DFT results

compound, space group, method, remark, calculated band gap [eV], measured
CuC2N2S2, P-1, GGA-PBEsol, "not the ground state; doubtful: the run may have ended in a false, metastable or unconverged electronic or spin state", 0.0, "band gap = 1.3 eV (triclinic chain structure, powder, diffuse reflectance)"